DFT results

formula	symmetry	experiment	theory	remark	result
monoclinic Ir5 Mn1	P2/m	-	DFT-r2SCAN	-	largest atomic moment 3.55 μB; magnetisation 0.00 T; size of the spin polarisation at Fermi level 0.00 %; lead of parallel spins over the best other order -148 meV per magnetic atom
cobalt struvite (NH4CoPO4·6H2O)	-	-	r2SCAN+U+rVV10	the magnetic order is undecided	largest atomic moment 2.64 μB; magnetisation 0.15 T; lead of parallel spins over the best other order 0.0 meV per magnetic atom
L21 Co2FeSi	-	ordered moment = 2.6 μB (L2_1 full Heusler, for Fe, 300 K, XMCD at L2), saturation magnetisation = 1.546 T (bulk)	DFT-r2SCAN	-	largest atomic moment 3.10 μB; magnetisation 1.59 T; size of the spin polarisation at Fermi level 70 %
CaMn4Al8	I4/mmm	-	DFT-PBEsol	-	largest atomic moment 1.46 μB; magnetisation 0.00 T; size of the spin polarisation at Fermi level 0.00 %; lead of parallel spins over the best other order -62 meV per magnetic atom
tetragonal Au2 Gd5 Te1	I4/mcm	-	DFT-r2SCAN	-	largest atomic moment 7.45 μB; magnetisation 2.13 T; size of the spin polarisation at Fermi level 28 %; lead of parallel spins over the best other order 19 meV per magnetic atom
triclinic Tl2Ni(H2P2O7)2·2H2O	P-1	-	r2SCAN+U+rVV10	the magnetic order is undecided	largest atomic moment 1.74 μB; magnetisation 0.07 T; lead of parallel spins over the best other order 0.0 meV per magnetic atom
orthorhombic La2 N3 Ti1	Immm	-	DFT-r2SCAN	-	largest atomic moment 0.21 μB; magnetisation 0.00 T; lead of parallel spins over the best other order -17 meV per magnetic atom
Sc2Cr2TiO8	C2/m	-	DFT-r2SCAN	-	largest atomic moment 2.28 μB; magnetisation 0.00 T; lead of parallel spins over the best other order -45.3 meV per magnetic atom
perovskite SmMnO3	-	-	DFT-r2SCAN	4f moments left out	largest atomic moment 3.24 μB; magnetisation 0.00 T; lead of parallel spins over the best other order -6 meV per magnetic atom
orthorhombic Ba1 Cr2 O4	Pmmn	-	r2SCAN+U	-	largest atomic moment 2.42 μB; magnetisation 0.00 T; lead of parallel spins over the best other order -21 meV per magnetic atom
monoclinic F6 Ga2 Mn1	C2/c	-	r2SCAN+U	-	largest atomic moment 4.26 μB; magnetisation 0.00 T; lead of parallel spins over the best other order -1 meV per magnetic atom
monoclinic Ba3 Mn2 O9 Ru1	C2/m	-	r2SCAN+U	-	largest atomic moment 2.97 μB; magnetisation 0.00 T; lead of parallel spins over the best other order -74 meV per magnetic atom
NiIrO4	P2/c	-	DFT-r2SCAN	the magnetic order is undecided	largest atomic moment 1.15 μB; magnetisation 0.00 T; size of the spin polarisation at Fermi level 0.00 %
monoclinic S8 V5	C2/m	ordered moment = 1.5 μB (for V, neutron diffraction)	DFT-r2SCAN	-	largest atomic moment 1.77 μB; magnetisation 0.00 T; lead of parallel spins over the best other order -3 meV per magnetic atom
Hf3Ti2Ga3	P63/mcm	-	DFT-r2SCAN	the magnetic order is undecided	largest atomic moment 0.56 μB; magnetisation 0.13 T; size of the spin polarisation at Fermi level 33 %; lead of parallel spins over the best other order 1 meV per magnetic atom
trigonal Mn1 S2 Zn1	P3m1	-	DFT-r2SCAN	-	largest atomic moment 4.11 μB; magnetisation 0.00 T; lead of parallel spins over the best other order -130 meV per magnetic atom
monoclinic As1 Cr1 O5 Zn1	C2/c	-	r2SCAN+U	-	largest atomic moment 2.36 μB; magnetisation 0.00 T; lead of parallel spins over the best other order -16 meV per magnetic atom
Ba2NiUO6	Fm-3m	-	DFT-r2SCAN	the magnetic order is undecided	largest atomic moment 1.62 μB; magnetisation 0.00 T; lead of parallel spins over the best other order 0.0 meV per magnetic atom
tetragonal Ga1 Ge1 Mn1	P4/nmm	ordered moment = 1.66 μB (Cu2Sb type, for Mn, M(I) site), saturation magnetisation = 0.417 T (293 K)	DFT-r2SCAN	-	largest atomic moment 3.42 μB; magnetisation 0.00 T; size of the spin polarisation at Fermi level 0.00 %; lead of parallel spins over the best other order -18 meV per magnetic atom
cubic Sc3In	-	Sc3In (P63/mmc): ordered moment = 0.066 μB (for Sc, magnetisation), net moment = 0.0338 μB/atom (extrapolated to 0 K, by magnetisation measurements)	DFT-r2SCAN	-	largest atomic moment 0.48 μB; magnetisation 0.24 T; size of the spin polarisation at Fermi level 72 %; lead of parallel spins over the best other order 11 meV per magnetic atom
MoSi2-type FeAl2	I4/mmm	-	DFT-r2SCAN	-	largest atomic moment 0.91 μB; magnetisation 0.00 T; size of the spin polarisation at Fermi level 0.00 %; lead of parallel spins over the best other order -18 meV per magnetic atom
Fe5Al4Si	P4/mmm	-	revTPSS	the magnetic order is undecided	largest atomic moment 0.72 μB; magnetisation 0.25 T; size of the spin polarisation at Fermi level 71 %; lead of parallel spins over the best other order 3 meV per magnetic atom
cubic Al1 Co6 Sc12	Im-3	-	DFT-r2SCAN	-	largest atomic moment 0.83 μB; magnetisation 0.03 T; size of the spin polarisation at Fermi level 32 %; lead of parallel spins over the best other order 14 meV per magnetic atom
LaCo2Ge2	I4/mmm	-	DFT-r2SCAN	-	largest atomic moment 1.15 μB; magnetisation 0.00 T; size of the spin polarisation at Fermi level 0.00 %; lead of parallel spins over the best other order -24.9 meV per magnetic atom
cubic Co1 Fe1	Fd-3m	Fe0.5Co0.5 (B2, Pm-3m): ordered moment = 3 μB (for Fe, ordered alloy, approximate value, polarised neutron diffraction); Co1 Fe1 (phase not stated): saturation magnetisation = 2.4 T (Permendur, nominal 50% Co 50% Fe)	DFT-r2SCAN	-	largest atomic moment 2.86 μB; magnetisation 2.40 T; size of the spin polarisation at Fermi level 59 %; lead of parallel spins over the best other order 269 meV per magnetic atom
rhombohedral Fe8 Hf3 Mn1	R3m	-	DFT-r2SCAN	-	largest atomic moment 3.65 μB; magnetisation 1.32 T; size of the spin polarisation at Fermi level 5 %; lead of parallel spins over the best other order 81 meV per magnetic atom
monoclinic Co2 P1 S3	P21	-	DFT-r2SCAN	-	largest atomic moment 0.89 μB; magnetisation 0.14 T; size of the spin polarisation at Fermi level 100 %; lead of parallel spins over the best other order 15 meV per magnetic atom
rhombohedral Co1 Fe3 Ga1	R-3m	-	DFT-r2SCAN	-	largest atomic moment 2.94 μB; magnetisation 1.82 T; size of the spin polarisation at Fermi level 42 %; lead of parallel spins over the best other order 88 meV per magnetic atom
ThMnCo4	P-6m2	-	DFT-r2SCAN	-	largest atomic moment 3.21 μB; magnetisation 1.19 T; size of the spin polarisation at Fermi level 64 %; lead of parallel spins over the best other order 62 meV per magnetic atom
La2Co2O3Se2	I4/mmm	ordered moment = 3.53 μB (for Co, neutron powder diffraction)	DFT-r2SCAN	-	largest atomic moment 2.39 μB; magnetisation 0.00 T; lead of parallel spins over the best other order -36 meV per magnetic atom
hexagonal B2 La3 Ni13	P6/mmm	-	DFT-r2SCAN	the magnetic order is undecided	largest atomic moment 0.47 μB; magnetisation 0.00 T; size of the spin polarisation at Fermi level 0.00 %; lead of parallel spins over the best other order -3 meV per magnetic atom
monoclinic C3 Cr2 Tb2	C2/m	-	DFT-r2SCAN	4f moments left out	largest atomic moment 0.77 μB; magnetisation 0.00 T; size of the spin polarisation at Fermi level 0.00 %; lead of parallel spins over the best other order -9 meV per magnetic atom